1. CaGeP2 (space group I-42d): hybrid DFT (HSE06) calculated band gap 1.44 eV
2. ordered Na2.5Li0.5Bi (space group P-6m2): r2SCAN+rVV10 calculated band gap 0.39 eV
3. BaLiBr2Cl (space group Cmcm): hybrid DFT (HSE06) calculated band gap 5.36 eV
4. Ni2CeSi2 (space group I4/mmm): DFT (PBE) calculated band gap 0.00 eV [expt.: band gap = 0 eV (a metal, no gap)]
5. NaSi2N3 (space group Cmc21): hybrid DFT (HSE06) calculated band gap 5.77 eV
6. ScTlFr2Cl6 (space group Fm-3m): HSEsol calculated band gap 4.61 eV
7. HgCaSb2 (space group P4/nmm): DFT (r2SCAN) calculated band gap 0.00 eV
8. Li3VO4 (space group I-42m): r2SCANh calculated band gap 5.46 eV [expt.: Li3VO4 (Pmn21): optical gap = 3.87 eV (single crystal, UV-visible transmission edge)]
9. AlMgLiF6 (space group P312): r2SCANh calculated band gap 10.10 eV
10. NaAsSeS (space group Pm): hybrid DFT (HSE06) calculated band gap 0.67 eV
11. FeSbO4 (space group I41md): hybrid DFT (HSE06) calculated band gap 2.78 eV
12. Rh5Y7Te8 (space group Amm2): hybrid DFT (HSE06) calculated band gap 0.76 eV
13. CrCl (space group P4/nmm): r2SCAN+U calculated band gap 0.38 eV
14. ReAlBeO6 (space group P21): r2SCAN+rVV10 calculated band gap 3.92 eV
15. Ga2CaAs2 (space group R-3m): DFT (PBE) calculated band gap 0.00 eV
16. NaGeB3 (space group Pm): DD-RSH-CAM with spin-orbit coupling calculated band gap 2.72 eV
17. TcCrF6 (space group I4/mmm): r2SCAN+U calculated band gap 0.42 eV
18. IrLa2LiO6 (space group P21/c): DFT (r2SCAN) calculated band gap 0.39 eV
19. Cu5AgI6 (space group P3m1): hybrid DFT (HSE06) calculated band gap 2.59 eV
20. Ti2La2Ge2O11 (space group Cm): hybrid DFT (HSE06) calculated band gap 4.25 eV
21. Cr4InNaTe8 (space group F-43m): DFT (r2SCAN) calculated band gap 0.00 eV
22. RhMnSb (space group F-43m): DFT (PBE) calculated band gap 0.00 eV
23. CaGeN2 (space group R-3m): hybrid DFT (HSE06) calculated band gap 3.08 eV
24. LaYO6C2 (space group Cm): hybrid DFT (HSE06) calculated band gap 4.44 eV
25. CsCl-type IrHf, spin-restricted: DFT (r2SCAN) calculated band gap 0.00 eV
26. ZnNi2B (space group Amm2): DFT (r2SCAN) calculated band gap 0.00 eV
27. LaCa4SbTe4 (space group I4/m): hybrid DFT (HSE06) calculated band gap 1.24 eV
28. SnHgF6 (space group R-3): optB86b-vdW calculated band gap 2.47 eV
29. Bi2Yb (space group Cmcm): DFT (r2SCAN) calculated band gap 0.00 eV
30. CaI2 (space group P-3m1): hybrid DFT (HSE06) calculated band gap 4.48 eV [expt.: band gap = 6.0 eV]
31. Co2LiBO4 (space group I-42m): DFT (r2SCAN) calculated band gap 1.67 eV
32. Li2Si (space group R-3m): DFT (r2SCAN) calculated band gap 0.00 eV